We ran r²SCAN+rVV10 on a Ti$_4$O$_5$(001) (I4/m)/BaZrO$_3$(100) (Pm$\bar{3}$m) junction (remark: this method failed a lab check: work of separation) and found that its work of separation is 2.71 J/m².
We ran r²SCAN+rVV10 on a BaNbO$_3$(110) (Pm$\bar{3}$m)/CdS(110) (F$\bar{4}$3m) junction and found that its shortest distance across is 2.59 Å and its interface dipole is -1.19 eV.
When TaGe$_2$ (space group #180) is calculated with r²SCAN+rVV10, the volume is 15.9 Å³/atom. Experimentally, TaGe2 (P6222) has a volume of 15.79 Å³/atom (diffraction).
We ran r²SCAN+rVV10 with HSE06 band edges on I-42d AgInSe2(101) on I-42d AgInS2(101) and found that its valence offset (film less substrate) is 0.358 eV and its conduction offset (film less substrate) is -0.213 eV.